First-principles data

Formula, Symmetry, Case, Functional, Remark, Result, experimental value
Cu2SnSiP4, I-4, -, MACE-MPA-0 (machine-learned potential), -, lowest optical phonon at the zone centre (negative if imaginary) 80.74 cm⁻¹, -
LaCoO3, R-3c, -, r2SCAN, -, density 7.415 g/cm³; mean distance to the nearest neighbour 2.023 Å; lattice constant a 5.423 Å; lattice constant c 12.97 Å; mean distance from the Co site to its 6 nearest neighbours 1.926 Å, "density 7.3 g/cm³ (perovskite, from unit-cell volume), a = 5.439, c = 13.162 Å (rhombohedral perovskite, powder, from nitrate gel, fired at 600 C, XRD)"
Rb2CsKAg4S4, C2/m, +2% biaxial (100) strain at constant perpendicular cell length, GW (G₀W₀@r2SCAN), -, calculated band gap 1.3 eV, -
CaAu2Ga3, P6/mmm, -, HSE06, -, density of states within about 0.2 eV of the Fermi level 0.260 states/eV per atom, -
TiPd, P4/nmm, on the lattice of TiAg, GAM, -, density of states within about 0.2 eV of the Fermi level 1.212 states/eV per atom; mean Fermi velocity 2.234 10⁵ m/s, -
ordered In0.8Al0.2P, I-4m2, -, PBEsol, without LO-TO splitting, top optical phonon 406 cm-1, -
SnWS2Te2, P3m1, -, rVV10, doubtful, density of states within about 0.2 eV of the Fermi level 0.548 states/eV per atom, -
MgS2, Pa-3, -2% (001) biaxial strain, GW (G₀W₀@r2SCAN), -, calculated band gap 4.3 eV, -
PtLiZn, I4mm, at the lattice parameters of PtAuZn, LDA, -, density of states within about 0.2 eV of the Fermi level 0.257 states/eV per atom; mean Fermi velocity 8.526 10⁵ m/s, -
MnSeF, P3m1, -, LDA, -, density of states within about 0.2 eV of the Fermi level 0.436 states/eV per atom; mean Fermi velocity 2.652 10⁵ m/s; spin polarisation near the Fermi level 65.03 %; largest spin moment on one atom 3.823 μB, -
InAl2N3, P-3m1, pressure: 6 GPa, r2SCAN, -, lattice constant a 2.977 Å; lattice constant c 7.398 Å; density 6.165 g/cm³; mean distance to the nearest neighbour 2.079 Å; shortest distance from N to its first shell of neighbours 2.039 Å; longest distance from N to its first shell of neighbours 2.251 Å, -
BaAuSi2Ge, I4mm, -, SevenNet-0 (machine-learned potential), -, volume 22 Å³/atom, -
ZnCdSn3O8, Cm, +1.5% axial strain in the [010] direction, r2SCAN, -, lattice constant a 10.23 Å; lattice constant b 6.328 Å; lattice constant c 5.384 Å; density 6.447 g/cm³; mean distance to the nearest neighbour 2.050 Å; shortest distance from Sn to its first shell of neighbours 2.020 Å, -
SrWO4, P2/c, -, PBEsol, -, density 6.754 g/cm³; mean distance to the nearest neighbour 1.932 Å; lattice constant a 5.369 Å; lattice constant b 5.783 Å; lattice constant c 5.332 Å; β of the conventional cell 94.84 °, "SrWO4 (scheelite, I41/a): density 6.354 g/cm³"
Li2Ba2PAs, P-6m2, -, MACE-MPA-0 (machine-learned potential), -, bulk modulus 44 GPa, -
Ag4Zn2Si2Se5S3, P1, -, PBEsol+U, doubtful: it includes the strain energy of another functional's geometry, energy of mixing from Ag2ZnSiS4 and Ag2ZnSiSe4 in the Pc structure -1.005 meV/atom, -
Pt6AuBi, Fm-3m, -, PBEsol, -, energy of formation 0.0 eV/atom, -
Hf2NiAl3, R-3m, -, HSE06, -, density of states within about 0.2 eV of the Fermi level 0.537 states/eV per atom, -
Ca2PtNi3, R-3m, -, LDA, -, energy of formation -0.5 eV/atom, -
LaAlSeS, Pm, -, HSE06, -, highest zone-centre vibration of the computed cell 399.2 cm⁻¹, -
RhIn2, Cmc21, -1.5% uniaxial strain along [001], HSE06, -, volume 22 Å³/atom, -
Ba2LaTaSe6, R-3, -, MACE-MPA-0+D3(BJ) (machine-learned potential), -, energy of formation -1.6 eV/atom, -
TiZrSn2As2, P4mm, -, LDA, -, calculated band gap 0.0 eV, -
KSnHI2, P21/m, -, vdW-DF2, -, volume 37 Å³/atom, -
AlIn3AsSb3, Cm, -, r2SCAN, -, energy of formation -0.3 eV/atom, -
LiBaGaBi2, I-4m2, -, HSE06, -, density of states within about 0.2 eV of the Fermi level 0.052 states/eV per atom, -
Hf2S2SeTe, P3m1, -, rev-vdW-DF2, -, energy of formation -1.5 eV/atom, -
D022 VPd3, I4/mmm, +1.5% shear deformation between [100] and [001], r2SCAN, without LO-TO splitting, top optical phonon 214 cm-1, -
InGa3AlSb5, R3m, +1% (0001) biaxial strain, r2SCAN, -, lattice constant a 4.448 Å; lattice constant c 53.72 Å; density 5.195 g/cm³; mean distance to the nearest neighbour 2.679 Å; shortest distance from Al to its first shell of neighbours 2.678 Å; longest distance from Al to its first shell of neighbours 2.703 Å, -
ordered Cd0.5Hg0.5Te, Pmm2, -, HSE06, -, volume 35 Å³/atom, -
reidite (ZrSiO4), -, pressure: 10 GPa, PET-MAD-S 1.6 (machine-learned potential), -, volume 9 Å³/atom, ZrSiO4 (I41/a) at ambient pressure: volume 10.09 Å³/atom (diffraction)
BTeF, Amm2, -, rVV10, without LO-TO splitting, top optical phonon 1231 cm-1, -